1. CdAl2O4 (space group R-3m): r2SCAN density 4.98 g/cc, energy relative to competing phases 196 meV per atom, cohesion energy 5.32 eV/atom
2. Al4Si33C36 (space group P3m1, no. 156): r2SCAN r2SCAN electronic dielectric constant 6.75
3. (100) Ca3CdSe4 surface (space group Pm-3m, no. 221): r2SCAN+rVV10 surface energy γ 0.5 J/m2
4. TlMg3Zn8Te12 (space group P1, no. 1): HSEsol enthalpy of formation -0.6 eV/atom
5. KVN2 (space group C2/c, no. 15): r2SCAN+rVV10 weighted surface energy γ̄ (Wulff shape) 0.41 J/m2, dominant facet family's share of the equilibrium crystal shape (ECS) area 58 %, flatness of the minimum-surface-energy crystal shape 1.01, particle elongation (Gibbs–Wulff construction) 4.17, sphericity of the equilibrium crystal shape 0.74, formation energy E_f of 5 nm NPs -0.731 eV/atom
6. Zn3SbTe2 (space group Cc, no. 9): r2SCAN+rVV10 mean atomic volume 28 Å3/atom
7. NiMn4O5 (space group I4/m, no. 87): r2SCAN+U K_0 169 GPa
8. V2O5 (vanadia) (space group P4/nmm, no. 129): HSE06 calculated band gap E_g 2.6 eV; vs experimental value: V2O5 (orthorhombic layered (Pmmn)): optical gap 2.24 eV (optical transmission)
9. (230) Mg2InSbN4 surface (space group Pmn2_1, no. 31): r2SCAN surface energy γ 1.4 J/m2
10. UReB4 (space group P2/m, no. 10): r2SCAN modulus of elasticity in shear 207 GPa, Young's modulus (Y) 485 GPa
11. Cd2OF2 (space group Ibca, no. 73): r2SCAN+rVV10 K_0 104 GPa
12. La2ON (space group P4/mmm, no. 123): r2SCAN magnetic moment per atom 0.0 μB per atom
13. Sr2Ta2O7 (space group Cmcm): HSE06 calculated E_g^dir 4.46 eV, calculated electronic band gap E_g with SOC included 4.43 eV; vs experimental value: band gap 4.5 eV, band gap 4.6 eV (powder)
14. Ca33Mn4GeO38 (space group R3), neutral Mn vacancy: r2SCAN+U change in net magnetic moment per vacancy 5 Bohr magnetons
15. CsLi2Sb (space group R-3m): r2SCAN+rVV10 K_0 10 GPa
16. CeTe2O6 (space group Pbcn, no. 60): r2SCAN magnetic moment per atom 0.0 μB per atom
17. SrPb2Hf2S7 (space group Cmc2_1, no. 36): r2SCANh calculated E_g^dir 2.11 eV, density 6.04 g/cc, energy relative to competing phases 39 meV per atom
18. Cs3TaO3(O2) (space group Cm): HSE06 calculated band gap E_g 5.2 eV
19. Mo9O23F8 (space group P1, no. 1): a learned potential, on slabs that it relaxed and DFT didn't average surface energy of the equilibrium crystal shape from slabs relaxed with a machine-learned potential rather than DFT 0.19 J/m2, surface area share of the dominant form in the equilibrium morphology (slabs relaxed by ML potential, not DFT) 75 %, equilibrium crystal shape (ECS) flatness (slabs relaxed by ML potential, not DFT) 4.35, Wulff shape elongation (MLIP-relaxed slabs, no DFT relaxation) 1.9, equilibrium morphology sphericity (slabs optimised by ML potential, not by DFT) 0.55
20. TaNbS3 (space group Cm): r2SCAN density 6.65 g/cc, energy relative to competing phases 58 meV per atom, cohesion energy 5.90 eV/atom
21. Ca23PtSb8(BO3)8 (space group P-6m2, no. 187): r2SCANh calculated electronic band gap E_g with SOC included 0.62 eV, density 3.68 g/cc, energy relative to competing phases 93 meV per atom
22. AgZnAuSiS4 (space group I-4): r2SCAN+rVV10 enthalpy of formation -0.5 eV/atom
23. Cd4ZnO5 (space group I4/m, no. 87): HSE06 calculated E_g^dir 2.44 eV, calculated electronic band gap E_g with SOC included 1.09 eV; vs experimental value: Cd0.8Zn0.2O (alloy, Fm-3m): optical gap 2.52 eV (film, Optical gap)
24. Hf2ZnN (space group Cmcm, no. 63): r2SCAN mean atomic volume 15 Å3/atom